{"compound": "NbNiCuAl", "space_group": "No. 216", "method": "r²SCAN", "volume per atom [A^3/atom]": 13.5}
{"compound": "Nb5VMo4", "space_group": "P4/mmm", "method": "r²SCAN", "volume per atom [A^3/atom]": 16.6}
{"compound": "dysprosium(III) bromide", "space_group": "No. 12", "method": "r2SCAN+rVV10", "volume per atom [A^3/atom]": 34.2}
{"compound": "BaAgZn", "space_group": "P63/mmc", "method": "r²SCAN", "volume per atom [A^3/atom]": 28.9}
{"compound": "ScPd2Pt5", "space_group": "No. 139", "method": "r²SCAN", "volume per atom [A^3/atom]": 15.4}
{"compound": "Mg2Ga4Sn", "space_group": "No. 2", "method": "r²SCAN", "volume per atom [A^3/atom]": 20.5}
{"compound": "RbV3O8", "space_group": "No. 11", "method": "r²SCAN", "volume per atom [A^3/atom]": 13.8}
{"compound": "RbPuIrO6", "space_group": "No. 12", "method": "r²SCAN", "volume per atom [A^3/atom]": 16.2}
{"compound": "Ba3Ca4Ag4", "space_group": "No. 71", "method": "r²SCAN", "volume per atom [A^3/atom]": 35.7}
{"compound": "Cs2UAs2O9", "space_group": "No. 59", "method": "r²SCAN", "volume per atom [A^3/atom]": 19.4, "lab value": "volume 19.07 Å³/atom (293 K, diffraction)"}
{"compound": "LiPdGaO4", "space_group": "No. 74", "method": "r²SCAN", "volume per atom [A^3/atom]": 10.5}
{"compound": "YCu2Ga2", "space_group": "No. 129", "method": "r²SCAN", "volume per atom [A^3/atom]": 16.8}